First-principles data

hexagonal ScNi3B2 (space group P6/mmm); WC; volume 10.2 Å³ per atom
tetragonal AgInAl5 (space group P4/mmm); r²SCAN; formation energy 0.13 eV per atom
orthorhombic Ti2Ir5Mn (space group Amm2); PBEsol+DMFT; largest lasting moment of a d shell in the paramagnet 3.101 μB; largest instantaneous moment of a d shell 3.368 μB
rhombohedral TiTa3C3Si (space group R3m); SG4 (remark: doubtful: it includes the strain energy of another functional's geometry); formation energy -0.67 eV per atom
rhombohedral ordered Hg0.2Zn0.8S0.4Se0.6 (space group R3m), -1.6% biaxial strain in the (10-10) plane; r²SCAN; computed band gap 1.25 eV
orthorhombic BiCl3 (space group Pmmn); MACE-MPA-0+D3(BJ) (machine-learned potential); volume 28.2 Å³ per atom; vs observed: BiCl3 (Pna21): volume 27.58 Å³/atom (diffraction)
K2AgF3 (space group P-3m1); PET-MAD-S 1.6+D3(BJ) (machine-learned potential); lowest optical phonon at the zone centre (negative if imaginary) 77.35 cm⁻¹
orthorhombic Co9Cu5 (space group Amm2), +3.6% biaxial strain in the (001) plane; GGA-PBEsol; volume 11.1 Å³ per atom